First-principles data

orthorhombic Au2 Na2 Se1 Te1 (Amm2, #38), same cell size and shape as Ag2Au2TeSe / PBE / average nearest-neighbor distance ⟨dNN⟩ 2.798 angstrom / mean bond length between the Na site and its 2 nearest neighbours 3.226 angstrom
Ta2Nb3N5 (P-6m2) / PBE / Voigt–Reuss–Hill shear modulus 225.6 GPa / Young's modulus E in the Hill approximation 548.9 GPa / elastic constant C11 595.2 GPa / elastic constant C12 199.6 GPa / elastic constant C13 136.1 GPa / elastic constant C33 780.2 GPa
Hf1 S2 Se2 V1, two-dimensional structure / HSE03 (remark: doubtful: this k-mesh is coarse for a metal) / electron work function 6.3 eV
HfTiO4 (P21/c), +1% uniaxial strain along [100] / PBE / computed smallest direct gap 2.197 eV
trigonal S3 Ta1 Te1 W1 (P3m1, #156) / rev-vdW-DF2 / N(E) within ~0.2 eV of EF 0.456 states/eV per atom
trigonal C2 Cs2 Pt1 (P-3m1, #164), under uniaxial strain of +4.5% in the [0001] direction, other dimensions fixed / PBEsol / average nearest-neighbor distance ⟨dNN⟩ 2.249 angstrom / shortest Cs nearest-neighbour distance 3.297 angstrom / maximum first-shell Cs–neighbour separation r_max 3.769 angstrom
GaGe3 (Fm-3m) / LDA (remark: doubtful) / N(E) within ~0.2 eV of EF 0.548 states/eV per atom / average Fermi velocity 10.27 10⁵ m/s
orthorhombic B2 Ga1 P3 (Cmc21, #36), biaxial ε∥ = +2.4%, (100) plane / PBE / unit-cell edge length a 3.363 angstrom / b 18.50 angstrom / lattice parameter c 5.791 angstrom / density ρ 3.397 g/cm3 / average nearest-neighbor distance ⟨dNN⟩ 2.063 angstrom / shortest B nearest-neighbour distance 2.007 angstrom
monoclinic Ge1 Ni1 Pt1 Si1 (P21/m, #11), uniaxially strained by +1% along [100] / PBE / unit-cell edge length a 5.430 angstrom / b 3.556 angstrom / lattice parameter c 6.078 angstrom / density ρ 10.03 g/cm3 / average nearest-neighbor distance ⟨dNN⟩ 2.389 angstrom / shortest Ge nearest-neighbour distance 2.384 angstrom
orthorhombic Ag3 Cd1 (Pnnm, #58), biaxial ε∥ = +0.5%, (100) plane / PW91 / computed energy gap 0.0 eV
orthorhombic Ge2 Hf1 O8 Ti1 (Immm, #71) / PBE / conduction-band effective mass 0.45 m₀
WMoSe3Te, sheet, +1.5% uniaxial strain along a shortest lattice vector / HSE06@PBE / computed smallest direct gap 1.868 eV
SiP, sheet, +2% biaxial strain in its plane / LDA / valence band maximum below the vacuum level 5.9 eV
monoclinic Ga3 N1 P2 (Cc, #9), uniaxially strained by +3% along [100] / HSE06@PBE / computed energy gap 1.7 eV
AgBr (Fm-3m), on the lattice of AgCl / GFN1-xTB (tight binding) / hole effective mass (harmonic mean over directions) 0.537 m₀; vs experiment: unstrained AgBr (Fm-3m): hole mass 0.79 m_e (single crystal, polaron mass; one of two values from band anisotropy, cyclotron resonance)
monoclinic Pt1 Ta1 Te4 (P2/m, #10) / PBE+D3(BJ) / N(E) within ~0.2 eV of EF 0.603 states/eV per atom
zinc blende ZnTe / PBE / computed energy gap 1.1 eV; vs experiment: band gap 2.2 eV (sphalerite)
rhombohedral Al2 Ga2 In1 P5 (R3m, #160), biaxial ε∥ = +3%, (11-20) plane / RPBE / hole effective mass (harmonic mean over directions) 0.310 m₀
orthorhombic Co1 Cu3 (Cmmm, #65) / MS2 / N(E) within ~0.2 eV of EF 0.398 states/eV per atom / average Fermi velocity 5.321 10⁵ m/s / spin polarization ratio near the Fermi energy -26.22 % / largest atomic spin magnetic moment 1.808 μ_B
trigonal Hg6 S2 Se1 Te3 (P31m, #157), biaxial ε∥ = -2.25%, (10-10) plane / PET-OMAD-S+D3(BJ) (machine-learned potential) / strain-induced change in total energy 3.856 meV atom⁻¹ / avg. in-plane stress (+ = tension) -0.822 GPa
tetragonal C2 Cr1 Hf3 N2 (P4mm, #99) / PBE / N(E) within ~0.2 eV of EF 0.236 states/eV per atom / spin polarization ratio near the Fermi energy 19.58 % / largest atomic spin magnetic moment 2.699 μ_B
monoclinic Ag5 Ba2 La1 O6 (C2/m, #12) / HSE06@PBE / computed energy gap 2.0 eV
trigonal B1 Cs1 Mo2 O8 (P-3m1, #164) / PBE / computed energy gap 3.4 eV
tetragonal As2 La1 Rh2 (P4/nmm, #129) / LAK / computed energy gap 0.0 eV; vs experiment: band gap 0 eV (tetragonal CaBe2Ge2-type, metallic, no gap)